crystal, space group, case, functional, remark, result, experimental value
Ta2NbC3, P-6, -, r²SCAN, -, "near-Fermi-level density of states (DOS, window half-width ≈ 0.2 eV) 0.586 states/eV per atom", -
monoclinic CSi₄Sn₃, Pm, +2% uniaxial strain along [010], LDA, -, "near-Fermi-level density of states (DOS, window half-width ≈ 0.2 eV) 0.137 states/eV per atom; energy relative to the unstrained structure 2.138 meV atom⁻¹; σ (uniaxial, tension positive) 1.582 GPa", -
rhombohedral AsMg₆Sb₃, R3̄m, at 1 GPa, TPSS, -, volume 27.3 Å³/atom, -
cubic perovskite MoO₃Pb, Pm3̄m, -, GGA-PBE, -, "near-Fermi-level density of states (DOS, window half-width ≈ 0.2 eV) 0.426 states/eV per atom; shear modulus (VRH average) 48.87 GPa; E_VRH 134.8 GPa; stiffness matrix element C11 292.1 GPa; stiffness matrix element C12 133.0 GPa; stiffness matrix element C44 34.87 GPa", -
rhombohedral MgO₂Zn, R3̄m, -, GGA-PBEsol, -, total energy with respect to the R3m structure -17.46 meV atom⁻¹, -
monoclinic MoO₉ReW, P2/m, -, GGA-PBEsol, -, ⟨d⟩ from the Re site to its 6 NNs 1.869 Å, -
rhombohedral Al₄As₂NSb, R3m, -, MACE-MPA-0 (machine-learned potential), -, volume 21.3 Å³/atom, -
trigonal CdHgSe₂, P3m1, +2.4% uniaxial strain along [1-100], PET-OMAD-S (machine-learned potential), -, lowest optical phonon frequency at Γ (imaginary shown as negative) 24.13 1/cm, -
monoclinic C₃MoTa₂, C2/m, +0.75% uniaxial strain along [001], r²SCAN, -, "near-Fermi-level density of states (DOS, window half-width ≈ 0.4 eV) 0.386 states/eV per atom; energy relative to the unstrained structure 0.858 meV atom⁻¹; σ (uniaxial, tension positive) 3.497 GPa", -
α′-Ag3In, Pm-3m, +1.6% biaxial strain in the (111) plane, PET-OMAD-S (machine-learned potential), -, volume 18.0 Å³/atom, unstrained Ag3In (Pm-3m): volume = 17.79 Å³/atom (diffraction)
rhombohedral Co₂NiRh, R3̄m, on the lattice of IrRhCo2, GGA-PBE, -, magnetic moment 1.25 Bohr magnetons per atom, -
In2Al3P2As3, R3m, -, HSE03, -, "theoretical direct gap Eg,dir 1.559 eV", -
Hf₂Se₆Ta, -, "two-dimensional structure, +1.6% biaxial strain in its plane", GGA-PBE, -, work function Φ 4.92 eV, -
L12 FePd₃, -, +1.6% biaxial strain in the (110) plane, MACE-MPA-0 (machine-learned potential), -, energy relative to the unstrained structure 7.552 meV atom⁻¹; average in-plane stress (σxx + σyy)/2 (tensile > 0) 5.001 GPa, -
hexagonal O₉Sr₃V₂W, P6₃/mmc, -, PBE+U, -, enthalpy of formation -2.84 eV/atom, -
trigonal S₃SeSnW, P3m1, -1% biaxial strain in the (0001) plane, HSE03, -, "theoretical direct gap Eg,dir 1.524 eV", -
Sn3GeTe4, R3m, -3.6% uniaxial strain along [11-20], GGA-PBEsol, -, volume 30.0 Å³/atom, -
PdCuAuSn, Pmm2, -2.4% biaxial strain in the (100) plane, r²SCAN, -, largest Pd–ligand distance in the first coordination shell 2.939 Å; εzz (z normal to the (100) plane) 3.039 %, -
triclinic GeMg₄N₈Si₂Sn, P1, +0.75% uniaxial strain along [100], PET-OMAD-S (machine-learned potential), -, volume 11.7 Å³/atom, -
trigonal LuO₃Sc, P3m1, -, MACE-MPA-0 (machine-learned potential), -, volume 12.0 Å³/atom, -
orthorhombic IrPtSi₂, Pmn2₁, +1% biaxial strain in the (001) plane, LDA, -, theoretical band gap Eg 0.00 eV, -
GeSi2, Imm2, +0.8% biaxial strain in the (001) plane, GGA-PBEsol, -, volume 21.0 Å³/atom, -
monoclinic AgCu₃Pt₂, Pm, on the lattice of Ni2AgCu3, revPBE, -, "near-Fermi-level density of states (DOS, window half-width ≈ 0.2 eV) 0.302 states/eV per atom", -
TiSF2, P4/mmm, on the lattice of HfSF2, PET-OMAD-S (machine-learned potential), -, B0 45 GPa, -
tetragonal Al₃Cu₂Ni, P4/mmm, -, GGA-PBE, -, "near-Fermi-level density of states (DOS, window half-width ≈ 0.2 eV) 0.223 states/eV per atom", -
monoclinic AsIn₃P₂, Cm, -2% biaxial strain in the (001) plane, GGA-PBE, -, energy relative to the unstrained structure 8.064 meV atom⁻¹; average in-plane stress (σxx + σyy)/2 (tensile > 0) -2.373 GPa, -
Pt4GeSi3, Pm, +0.5% uniaxial strain along [010], GGA-PBE, -, largest Pt–ligand distance in the first coordination shell 3.036 Å; average lateral strain -0.188 %, -
rhombohedral Ni₈Ta₉Ti₁₃, R3m, -, GGA-PBE, -, volume 16.0 Å³/atom, -
PtNiSi, P63/mmc, -, optB88-vdW, doubtful: it relaxed to a cell whose proportions differ from the given one's by over 8%, enthalpy of formation -0.38 eV/atom, -
NaO₆ScSi₂ pyroxene, -, -, LDA, doubtful: it includes the strain energy of another functional's geometry, enthalpy of formation -3.27 eV/atom, -
trigonal Al₄Bi₂PSb, P3m1, -, GGA-PBE, without LO-TO splitting, maximum zone-center phonon frequency (no LO-TO splitting) 395 1/cm, -
SnGe9, Imm2, -, PET-OMat-S (machine-learned potential), -, volume 25.1 Å³/atom, -